Simulation summary

## Sb2Se3 in P21/c
r²SCAN+D4 results
volume: 29.2 Å^3/atom
measured: Sb2Se3 (Pnma): volume = 27.09 Å³/atom (diffraction)

## orthorhombic GeO6Ti2 in Ibam
HSEsol results
volume: 19.3 Å^3/atom

## orthorhombic Ba8O24Ta4Zr3 in Cmmm
r²SCAN results
volume: 14.8 Å^3/atom

## tetragonal AlLiTe4Zn2 in I-42m
r²SCAN results
volume: 29.2 Å^3/atom

## orthorhombic Ba2S5SeZr2 in Pmc21
r²SCAN+rVV10 results
volume: 25.4 Å^3/atom

## rhombohedral GaInS3 in R3m
r²SCAN+rVV10 results
volume: 21.9 Å^3/atom

## rhombohedral B8In5O24TlZr2 in R-3
r²SCAN results
volume: 11.4 Å^3/atom

## tetragonal Pt7Rh2Sc3 in P4/mmm
r²SCAN results
volume: 15.5 Å^3/atom